## Cr3Si-type HgZr3
DFT (PBEsol) results
minimum optical phonon frequency ω_min at the Γ point (imaginary modes negative): 81.88 1/cm

## tetragonal Ni9PtFe2 [P4/mmm], biaxial ε_∥ = +2%, (001) plane
DFT (PBEsol) results
lattice strain perpendicular to the (001) planes: -2.377 %

## CuAu-I-type MnNi
CHGNet 0.3.0 (machine-learned potential) results
volume: 12.4 A^3/atom
measured: volume = 11.89 Å³/atom (diffraction)

## hexagonal PtW3S8 [P-6m2]
vdW-DF-cx results
volume: 17.9 A^3/atom

## tetragonal B2TaNbO8 [I-4m2], -1% [110] uniaxial strain
DFT-LDA results
cell length a: 6.160 Å
unit-cell edge length c: 5.465 Å
ρ_calc: 6.783 g/cm^3
mean nearest-neighbour (NN) spacing: 1.553 Å
shortest O–X distance (X in the first shell): 1.459 Å
longest center-to-vertex distance in the O coordination polyhedron: 1.461 Å

## BaPd2SbBi [Pmm2], -1.2% biaxial strain in the (001) plane
SevenNet-0 (machine-learned potential) results
volume: 26.0 A^3/atom

## B3 AlSb, biaxial ε_∥ = +1.5%, (111) plane
DFT (PBEsol) results
minimum optical phonon frequency ω_min at the Γ point (imaginary modes negative): 302.5 1/cm

## pyrochlore La2Ti2O7 [Fd-3m]
DFT (PBEsol) results
ρ_calc: 5.781 g/cm^3
mean nearest-neighbour (NN) spacing: 2.055 Å
cell length a: 10.37 Å
⟨d⟩ from the Ti site to its 6 NNs: 1.983 Å
measured: La2Ti2O7 (P21): density = 5.6 g/cm³

## monoclinic InScY6N8 [C2/m], +2.25% [001] uniaxial strain
DFT (PBE) results
volume: 14.3 A^3/atom

## Ge2Ga2Te5 [P-3m1]
WC results
density of states within about 0.2 eV of the Fermi energy: 0.395 states/eV per atom

## monoclinic CoFeB2 [P21/m], +3% [001] uniaxial strain
DFT (PBEsol) results
net magnetic moment μ: 0.28 μB/atom

## monoclinic Sn7Si5 [C2]
DFT (PBEsol) results
enthalpy of formation: 0.12 eV per atom

## tetragonal ZrNbCN [P4/mmm], -1.5% [100] uniaxial strain
DFT (PBEsol) results
electronic DOS g(E_F): 0.351 states/eV per atom
average Fermi velocity: 7.874 10⁵ m/s
strain energy per atom: 3.616 meV atom⁻¹
σ_uniaxial (tensile > 0): -6.703 GPa

## trigonal Al2GaSbAs2 [P3m1]
DFT (PBE) results
minimum optical phonon frequency ω_min at the Γ point (imaginary modes negative): 48.27 1/cm

## trigonal AlInN2 [P3m1]
PBE0 results
theoretical direct band gap: 2.788 eV
measured: Al0.5In0.5N (alloy, wurtzite, P63mc): optical gap = 2.56 eV (film, sputtered on sapphire, degenerate n-type 10^20-10^21 cm-3, Burstein-Moss shifted)

## hexagonal NbMoN2 [P-6m2], under +3.38% shear between [0001] and [11-20]
r2SCAN meta-GGA results
density of states within about 0.2 eV of the Fermi energy: 0.452 states/eV per atom
average Fermi velocity: 3.984 10⁵ m/s